Computed values

According to DFT-HSE06, YTl2BiSe3S (space group Pm) has a calculated band gap of 1.1 eV.
At the DFT-HSE06 level, Y2Si3Al3 (space group Pmmm) (on the lattice of Y2Ga3Al3) shows a calculated band gap of 0.0 eV.
According to r2SCAN+rVV10, L12 ZrPt3 (space group Pm-3m) (+1.5% biaxial strain in the (001) plane) has a calculated band gap of 0.0 eV.
According to HISS, NbCr2C2 (space group R-3m) (remark: doubtful: the cell isn't fully relaxed) has a calculated band gap of 0.0 eV.
According to DFT-HSE06, LiAg (space group R-3m) has a calculated band gap of 0.0 eV.
According to DFT-HSE06, Cd2ZnSeSTe (space group C2) has a calculated band gap of 1.4 eV.
At the DSH+SOC level, Zr3N4 (space group C2/m) shows a calculated band gap of 1.9 eV. Experimentally, Zr3N4 (cubic Th3P4 type, I-43d) has a band gap of 1.6 eV (direct; spectroscopy combined with theory, soft X-ray spectroscopy).
At the r2SCAN+SOC level, Ba5Ga (space group P4/mmm) shows a calculated band gap of 0.0 eV.
At the DFT-HSE06 level, CdZn2HgSeTe3 (space group Cm) (-1% biaxial strain in the (001) plane) shows a calculated band gap of 1.1 eV.
At the DFT-PBEsol level, Nb3Au (space group Pm-3n) (-1.5% biaxial strain in the (111) plane) shows a calculated band gap of 0.0 eV. Experimentally, unstrained Nb3Au (A15, Pm-3n) has a band gap of 0 eV (a metal, no gap).
According to DFT-HSE06, Pt3Cd (space group R-3m) has a calculated band gap of 0.0 eV.
At the DFT-HSE06 level, Cu2Ti4SbP5 (space group Fmm2) shows a calculated band gap of 0.0 eV.
At the DFT-HSE06 level, Mg2Zn3S3Te2 (space group R3m) (+2% uniaxial strain along [1-100], other dimensions held) shows a calculated band gap of 1.5 eV.
At the rVV10 level, W3MoSe8 (space group P-6m2) (+2.4% biaxial strain in the (0001) plane) shows a calculated band gap of 0.6 eV.
At the DFT-HSE06 level, SiMoO5 (space group C2/c) shows a calculated band gap of 3.1 eV.
At the DFT-HSE06 level, In2NbVO8 (space group P2) shows a calculated band gap of 3.5 eV.
At the OFR2 level, Pd2CuZn (space group P4mm) shows a calculated band gap of 0.0 eV.
At the LDA+U level, BNbO4 (space group I-4) shows a calculated band gap of 4.4 eV.
According to mTASK, SnGe3S4 (space group Pm) has a calculated band gap of 1.8 eV. When Ge0.75Sn0.25S (Pnma) is measured, the band gap is 1.4 eV (nanostructure, diffuse reflectance).
At the DFT-r2SCAN level, SrTaF7 (space group P21/m) shows a calculated band gap of 6.3 eV.
At the HSE12s level, TiNi6Si4 (space group P-6m2) shows a calculated band gap of 0.0 eV.
According to DFT-HSE06, L10 CoPt (space group P4/mmm) (-1.2% uniaxial strain along [110]) has a calculated band gap of 0.0 eV. In the lab, unstrained CoPt (phase not stated) shows a band gap of 0 eV (metallic, no gap).
According to DFT-HSE06, CdHg2Zn2Te5 (space group R3m) has a calculated band gap of 0.7 eV.
At the r2SCAN+rVV10+SOC level, Ti2CuGe (space group P4/mmm) (-1% biaxial strain in the (001) plane) shows a calculated band gap of 0.0 eV.
At the r2SCAN0 level, PGaSO6 (space group P312) shows a calculated band gap of 2.8 eV.
At the GW (G0W0 from r2SCAN) level, Ba3ZnO4 (space group R-3c) shows a calculated band gap of 3.6 eV.
At the rVV10+SOC level, FeCu4S4 (space group I-42m) shows a calculated band gap of 0.0 eV.
At the DFT-HSE06 level, MoSnSSe3 (space group P3m1) (at 1.5 GPa) shows a calculated band gap of 0.0 eV.
According to evGW0@r2SCAN, MgZnSe2 (space group R3m) (-1.2% biaxial strain in the (0001) plane) has a calculated band gap of 3.4 eV.
At the DFT-HSE06 level, LaAgPdAu (space group Pmmm) shows a calculated band gap of 0.0 eV.
At the OFR2 level, SrCa2Te3 (space group P-3m1) shows a calculated band gap of 1.7 eV.
According to r2SCAN+SOC, Nb5Ru (space group Cmmm) has a calculated band gap of 0.0 eV.